Formula, Space group, System, Method, Remark, ω_max(Γ) [cm^-1], experiment
phosphorus pentafluoride (PF5), "P63/mmc, #194", at 1 GPa, rVV10, without LO-TO splitting, 937, -
TiAl3-type VPd3, -, +4.5% shear strain between [100] and [001], PBEsol, without LO-TO splitting, 227, -
In5GaP6, "P3m1, #156", -, GFN1-xTB (tight binding), without LO-TO splitting, 362, -
hcp silver, "P63/mmc, #194", +1.5% shear strain between [11-20] and [0001], PET-OMAD-S (machine-learned potential), without LO-TO splitting, 171, -
Al4SiC4, "P63mc, #186", -, PET-OMAD-S (machine-learned potential), without LO-TO splitting, 863, -
In3GaAs3Bi, "R3m, #160", -, PET-OMat-S (machine-learned potential), without LO-TO splitting, 229, -
NiZnGa, Pmmm, -, HSE06, without LO-TO splitting, 294, -
BaRhGa, P4/nmm, -, HSE06, without LO-TO splitting, 228, -
1T-tantalum diselenide, "P-3m1, #164", "+2% uniaxial strain along [1-100], other dimensions held", rev-vdW-DF2, without LO-TO splitting, 255, -
ordered GaSe0.75S1.25, "P1, #1", -1.2% biaxial strain in the (001) plane, r2SCAN, without LO-TO splitting, 408, -
TiSnSe4, "C2/m, #12", +2.4% biaxial strain in the (100) plane, rVV10, without LO-TO splitting, 244, -
Al3AsSb2, "P-3m1, #164", -, PBEsol, without LO-TO splitting, 281, -
cubic boron arsenide, -, -, PBEsol, without LO-TO splitting, 690, "highest zone-centre phonon = 698 cm⁻¹ (zinc blende, single crystal, 294 K, Raman spectroscopy)"
ordered Cd0.6Zn0.4Te, "R3m, #160", -, r2SCAN, without LO-TO splitting, 185, -
TaVMn, "Imma, #74", -, r2SCAN, without LO-TO splitting, 414, -
Na2Li2CaP2, "R-3m, #166", -2.4% uniaxial strain along [1-100], PBEsol, without LO-TO splitting, 439, -
IrPtCuAl, "F-43m, #216", -, MACE-MPA-0 (machine-learned potential), without LO-TO splitting, 274, -
Mg2Sc2Cu, I4/mmm, -, HSE06, without LO-TO splitting, 269, -
ScInSb2S6, "R3m, #160", +3% biaxial strain in the (0001) plane, rVV10, without LO-TO splitting, 284, -
beta-cristobalite aluminum phosphate, -, -, r2SCAN, without LO-TO splitting, 1196, -
Cr6S, "P-31m, #162", -, PBEsol, without LO-TO splitting, 533, -
CaLa2Ga3, "P4/mmm, #123", -, HSE06, without LO-TO splitting, 187, -
Ta2Mo3, "R-3m, #166", on the lattice of V2Mo3, r2SCAN, without LO-TO splitting, 297, -
In4B2As3Sb3, "P3m1, #156", -, PET-MAD-S 1.6 (machine-learned potential), without LO-TO splitting, 644, -